Compound	Symmetry	Case	Theory	Remark	Cell volume per atom [Å³/atom]	measured
orthorhombic Cu2 S2 Se2 W1	Fmm2, no. 42	uniaxial strain ε = -0.8% along [010]	PBE+D3(BJ)	-	22	-
Cu2GaAlO4	P-3m1	+0.5% uniaxial strain along [11-20]	DFT (LDA)	-	10	-
2H-tin disulfide	P-3m1, no. 164	+1.6% equibiaxial strain in (0001)	PET-OMAD-S+D3(BJ) (machine-learned potential)	-	21	-
LaGa2	Imma	-	DFT-PBEsol	-	22	LaGa2 (P6/mmm): volume = 23.72 Å³/atom (293 K, diffraction)
orthorhombic Co1 H6 Mg1 Sn2	Amm2, no. 38	-	MACE-MPA-0 (machine-learned potential)	doubtful: it relaxed to a cell whose proportions differ from the given one's by over 8%	14	-
rhombohedral Gd1 Na1 S1 Se1	R3m, no. 160	+1.5% equibiaxial strain in (0001)	DFT-PBEsol	-	24	-
GeWO5	I4mm	-	DFT-PBE	-	17	-
orthorhombic YAlO3 (yttrium orthoaluminate)	Imma, no. 74	uniaxial strain ε = -0.75% along [001]	SevenNet-0 (machine-learned potential)	-	10	unstrained YAlO3 (P63/mmc): volume = 12.34 Å³/atom (diffraction)